bcc Fe in Im-3m (+2% biaxial strain in the (110) plane) was studied in OFR2, where its volume equals 11.1 Å^3/atom. Measurements on unstrained Fe (Im-3m) find a volume of 11.70 Å³/atom (8 K, diffraction).